DFT results

Within GW (G0W0 from HSE06), In(Bi)^{×} in Bi2IInSe4 (#12) (24-atom cell) is found to have a computed largest spacing between adjacent energy levels near the Fermi level of 1.817 eV and a computed energy gap between occupied and unoccupied states of 1.817 eV.
The (100) surface plane of CoHfSi (#129) (9.2 Å film) was studied in DFT-r2SCAN, where its specific surface energy equals 2.63 J/m².
The (0001) surface of Ti2VMo2 (R-3m) (4.5 Å film) was studied in DFT-HSE06, where its computed electronic band gap equals 0.00 eV.
V(Pd)^{×} (site 4 of 4) in AgAu2Pd9 (#123) (24-atom cell, from the pure elements) was studied in DFT-r2SCAN, where its formation energy E_f equals 1.12 eV.
Within GAM, the (001) surface plane of CoGa2Zr (#63) (9.5 Å film) (remark: doubtful: it includes the strain energy of another functional's geometry) is found to have a specific surface energy of 2.08 J/m².
Within DFT-r2SCAN, the (11-20) surface plane of AgCuInPd2 (#160) (4.3 Å film) is found to have a specific surface energy of 1.11 J/m².
Ni(Zn) in stannite Cu2SiTe4Zn (#121) (1 in 4) was studied in DFT-r2SCAN (remark: doubtful: the moment doesn't fit the electron count, so bands are partly filled on this k-mesh), where its computed energy gap between occupied and unoccupied states equals 0.000 eV.
The (100) surface plane of Ag2Au2La (#139) (6.0 Å film) was studied in PET-OMAD-S (machine-learned potential), where its specific surface energy equals 1.08 J/m².
Within DFT-r2SCAN, BaInTeO6 (P312) is found to have a density of states within about 0.4 eV of the Fermi energy of 0.714 states/eV per atom.
CHf2InTi (#10) was studied in DFT-r2SCAN, where its a-axis length equals 4.245 Å, its cell length b equals 4.503 Å and its c-axis length equals 4.504 Å.
B4CrFeNb4 (#83) was studied in DFT-PBEsol, where its atomic volume equals 11.1 Å³ per atom.
The (100) surface plane of CrRu2 (#12) (4.6 Å film) was studied in DFT-r2SCAN, where its specific surface energy equals 2.93 J/m².
AlCoTi (#63) was studied in DFT-PBEsol, where its density of states within about 0.4 eV of the Fermi energy equals 0.805 states/eV per atom.
AlLiO6Si2 (#21) was studied in DFT-PBEsol, where its atomic volume equals 13.2 Å³ per atom. When AlLiO6Si2 (C2/c) is measured, the volume is 9.73 Å³/atom (297 K, diffraction).
Within DFT-r2SCAN, a neutral K-on-Rb antisite (site 2 of 2) in Rb2KTlBr4 (P2/m) (32-atom cell) is found to have an average outward breathing displacement of the defect's nearest neighbours of -0.073 Å and a maximum host-atom displacement of 0.078 Å.
Rb5SrK2Zn4Ge4 (P1) (close pair) was studied in DFT-HSE06, where its computed largest spacing between adjacent energy levels near the Fermi level equals 0.362 eV and its maximum spin magnetic moment on a single atom equals 0.042 μ_B.
Within DFT-PBEsol, the (11-20) surface plane of IrLaNi2 (#160) (4.2 Å film) is found to have a WF of 4.20 eV.
AlAs3BGa (#8) was studied in PET-OMAD-S (machine-learned potential), where its polycrystalline shear modulus in the Voigt-Reuss-Hill approximation equals 48.76 GPa, its isotropic Young's modulus in the Voigt–Reuss–Hill (VRH) scheme equals 122.0 GPa, its isotropic Poisson ratio (VRH) equals 0.251, its Vickers hardness HV from an empirical formula equals 7.363 GPa, its longitudinal wave speed cL in a polycrystal equals 5.561 km/s and its polycrystalline transverse sound velocity equals 3.207 km/s.
V(Zr)^{×} (4-fold site) in GeZr3 (#1) (32-atom cell, Zr-rich) was studied in DFT-PBEsol, where its formation energy E_f equals 3.03 eV.
CrIr5 (#38) was studied in DFT-r2SCAN, where its a-axis length equals 4.316 Å, its cell length b equals 2.715 Å and its c-axis length equals 14.11 Å.
V(O)^{×} (2-fold site) in a sheet of copper sulphate (CuSO4) (24-atom cell, from the pure elements) was studied in DFT-HSE06 (remark: doubtful: it includes the strain energy of another functional's geometry), where its formation energy E_f equals 2.70 eV.
Mn3Ni (#194) was studied in DFT-PBEsol, where its density of states within about 0.2 eV of the Fermi energy equals 0.661 states/eV per atom.
Within DFT-HSE06, IrRh8 (I4/mmm) is found to have a density of states within about 0.4 eV of the Fermi energy of 0.924 states/eV per atom.
Ba2S3SiTe (#9) was studied in DFT (LDA) (remark: doubtful: it includes the strain energy of another functional's geometry), where its energy relative to the composition-weighted average of Ba2SiS4 and Ba2SiTe4 in their Ama2 forms equals -15.12 meV/atom.